crystal  space group  system  functional  remark  result  experiment
ScRh2NiB  P4/mmm  +3% biaxial strain in the (110) plane  r2SCAN  -  theoretical band gap 0.0 eV  -
TiMoRuPt  Pmmm  -  r2SCAN+SOC  -  volume 15 Å³/atom  -
TiCu2Al  #225  +3% uniaxial strain parallel to [110]  SCAN  -  density of states within about 0.2 eV of the Fermi level 0.406 states/eV per atom; mean Fermi velocity 5.181 10⁵ m/s  -
Sc3Zr  #187  -  PBEsol  -  resistivity times mean free path, ρλ (in the basal plane) 12.79 10⁻¹⁶ Ω m²; resistivity times mean free path, ρλ (along c) 6.724 10⁻¹⁶ Ω m²  -
TiMo2Si2C5  R3m  -1% biaxial strain in the (0001) plane  PBEsol  -  volume 11 Å³/atom  -
Ag  Fm-3m  +1.5% biaxial strain in the (111) plane  optB88-vdW  -  resistivity times mean free path, ρλ (in the basal plane) 8.826 10⁻¹⁶ Ω m²; resistivity times mean free path, ρλ (along c) 8.594 10⁻¹⁶ Ω m²; energy relative to the unstrained cell 3.969 meV/atom; mean in-plane stress, positive in tension 2.294 GPa  -
LiZrPtGa  #216  (001) plane strained biaxially by +4.5%, remaining dimensions unchanged  PBEsol  -  static dielectric constant 30  -
Co4SnSi7  #215  -  PBEsol  -  volume 13 Å³/atom  -
half-Heusler CuMgBi  -  -  r2SCAN  -  formation energy -0.2 eV/atom  -
BaSi2 (barium silicide)  #191  +0.5% uniaxial strain parallel to [11-20]  PBEsol  -  volume 24 Å³/atom  unstrained BaSi2 (P6/mmm): volume = 26.87 Å³/atom (diffraction)
TeS2 (tellurium disulfide)  #5  +2.4% equibiaxial strain in (100)  rev-vdW-DF2  doubtful: it relaxed to a cell whose proportions differ from the given one's by over 8%  volume 26 Å³/atom  -
PdV2O6  #12  -  PBEsol  -  density 3.773 g/cm³; mean distance to the nearest neighbour 1.739 Å; lattice constant a 14.12 Å; lattice constant b 3.585 Å; lattice constant c 5.292 Å; β of the conventional cell 90.88 °  -
ZrPdGa  #187  -  r2SCAN  doubtful  density of states within about 0.2 eV of the Fermi level 0.650 states/eV per atom  -
Ga2Al3P5  #119  -  r2SCAN  -  formation energy -0.7 eV/atom  -
NbCo2Ni  #123  -  WC  -  density of states within about 0.2 eV of the Fermi level 0.653 states/eV per atom; mean Fermi velocity 2.421 10⁵ m/s; spin polarisation near the Fermi level -54.02 %; largest spin moment on one atom 0.405 μB  -
Sc3FeO  Pm-3m  -0.5% biaxial strain in the (111) plane  PET-OMat-S (machine-learned potential)  without LO-TO splitting  highest zone-center phonon frequency 447 cm-1  -
Ti3Pt2PdIn2Al  #38  -  r2SCAN  -  volume 17 Å³/atom  -
CaZr2Pd2  #139  -  HSE06  -  theoretical band gap 0.0 eV  -
LaSc2In3  #123  -  PBEsol  -  elastic constant C33 90.73 GPa; elastic constant C44 56.35 GPa; Poisson's ratio (Hill average) 0.316  -
In2AlAs3  #44  -  B3LYP  -  theoretical smallest direct gap 1.320 eV  -
In2GaN3  #164  +0.75% uniaxial strain parallel to [0001]  PBEsol  -  lowest optical phonon at the zone centre (negative if imaginary) 103.7 cm⁻¹  -
LiLaTiO4  #129  -  HSE06  -  volume 12 Å³/atom  volume = 12.28 Å³/atom (diffraction)
Cd2BiSbO6  #148  at the lattice parameters of Zn2BiSbO6  r2SCAN  without LO-TO splitting  highest zone-center phonon frequency 741 cm-1  -
zinc-blende SnGe  -  -  PBEsol  -  density of states within about 0.2 eV of the Fermi level 0.048 states/eV per atom  -